Simulation summary

crystal & symmetry & case & theory & remark & result & experiment \\
\hline
LaBiOS2 & P4/nmm & (001) surface & r2SCAN+rVV10 & - & ionization potential 5.31 eV & - \\
DyRhGe & Pnma & (101)-oriented surface & DFT (r2SCAN) & - & adsorption energy of H2O by r2SCAN -0.96 eV; adsorption energy of NH3 by r2SCAN -1.04 eV; adsorption energy of H2O less that of NH3 by r2SCAN 0.080 eV & - \\
Ba₂ZnP₂ & Ibam & - & r2SCAN+rVV10 & - & volume 28.2 Å³/atom & - \\
Sr4Bi6O19 & I23 & - & r2SCANh & - & magnetic moment 0.00 μB/atom & - \\
B1 SrTe & - & - & evGW0 & - & theoretical band gap 3.53 eV & smallest direct gap 3.6 eV (optical spectroscopy) \\
Ag8Hg3MnGe4O16 & Imm2 & - & HSEsol & - & volume 14.5 Å³/atom & - \\
KLa2Te3 & P-3m1 & - & r2SCAN+rVV10 & - & bulk modulus 36 GPa & - \\
BaRhAs₂ & Cmcm & (061)-oriented surface & r2SCAN+rVV10 & - & work function 3.43 eV & - \\
NiAs-type CoAs & - & (202̄1)-oriented surface & DFT (r2SCAN) & - & surface energy 1.15 J/m2 & - \\
Rb₂Pd(BrO₃)₆ & R3̄ & - & DFT (r2SCAN) & - & magnetic moment 0.00 μB/atom & - \\
Nb₂Cr₂C₃ & R3̄m & (0001)-oriented surface & r2SCAN+rVV10 & - & surface energy 1.82 J/m2 & - \\
CsMo₃Cl₇ & P3̄1c & - & r2SCAN+U+rVV10 & - & magnetic moment 0.00 μB/atom & - \\
RbCuTe₂ & P4/nmm & (102)-oriented surface & r2SCAN+rVV10 & - & surface energy 0.36 J/m2 & - \\
YAlC & Cmcm & neutral aluminum vacancy & r2SCAN+rVV10 with the RPA's correction & - & energy of a vacancy of Al with the RPA's correction 3.39 eV & - \\
La₅Ge₂C₂ & Pnma & (101)-oriented surface & r2SCAN+rVV10 & - & work function 2.87 eV & - \\
ZnWN₂ & P6₃/mmc & - & HSE06+D3 & - & theoretical band gap 1.04 eV & - \\
fresnoite-type Tl₂V₃O₈ & - & - & r2SCAN+U & - & formation energy -2.12 eV/atom & - \\
sulvanite-type Cu3TaS4 & P-43m & - & hybrid DFT (HSE06) & - & theoretical least direct gap 3.43 eV; theoretical band gap with spin-orbit coupling 2.87 eV & optical gap 2.7 eV (at an unstated temperature, by optical absorption) \\
HgSnF₆ & R3̄ & - & hybrid DFT (HSE06) & - & theoretical least direct gap 4.52 eV; theoretical band gap with spin-orbit coupling 4.38 eV & - \\
PbSb2O6-type SrSb₂O₆ & - & - & DFT (r2SCAN) & - & density 5.41 g/cm³; energy above competing phases -105 meV/atom; cohesive energy 4.71 eV/atom & - \\
tetragonal Pt₂Si & - & - & RPA on RPBE's orbitals, for r2SCAN+rVV10's lowest face & - & surface energy by the RPA 1.67 J/m² & - \\
NiFeO(PO₄) & Pnma & - & r2SCAN+U+rVV10 & - & density 4.37 g/cm³; energy above competing phases -16 meV/atom & - \\
HgBe₂S₃ & Fdd2 & - & r2SCAN+rVV10 & - & density-of-states mass of the electrons 0.37 mₑ; density-of-states mass of the holes 1.73 mₑ; electrons' least distance to the next band, among the states near their edge 0.32 eV; electron mass in the lightest direction 0.26 mₑ; electron mass in the heaviest direction 0.50 mₑ; distance from the electrons' edge to the other spin's 0.00 eV & - \\
Nb₂Co₁₂P₇ & P6̄ & (123̄1)-oriented surface & the study of a molecule's splitting in DFT (r2SCAN, on a path from the gas that only a learned potential relaxed) & on the CoP2 side of (12−31) & barrier to splitting gaseous H2 in r2SCAN 0 eV & - \\
AgMg₂GaSe₄ & I4̄2m & - & an optimally tuned hybrid with spin-orbit coupling & - & theoretical band gap 3.11 eV & - \\
LiMnVO₄ & Cmcm & - & DFT (r2SCAN) & - & formation energy -2.44 eV/atom & - \\
Na2SrO2 & P-3m1 & - & r2SCAN+rVV10 & - & bulk modulus 71 GPa & - \\
Sr₅YO₆ & C2/m & - & DFT (r2SCAN) & - & bulk modulus 102 GPa & - \\
Zr2Ti3Os & R-3m & (21-31) surface & DFT (r2SCAN) & - & surface energy 2.33 J/m2 & - \\
Ti3Ru4Si & R-3m & (01-15) surface & DFT (r2SCAN) & - & work function 3.93 eV & - \\
MgNi₃ & Pm3̄m & - & r2SCAN+rVV10 & - & density 7.16 g/cm³; energy above competing phases 101 meV/atom; cohesive energy 4.15 eV/atom; states at Fermi level 0.70 per eV per atom & - \\
Si₂Te & Pmmn & - & DFT (r2SCAN) & - & density 3.89 g/cm³; energy above competing phases 144 meV/atom; cohesive energy 3.80 eV/atom; states at Fermi level 0.12 per eV per atom & - \\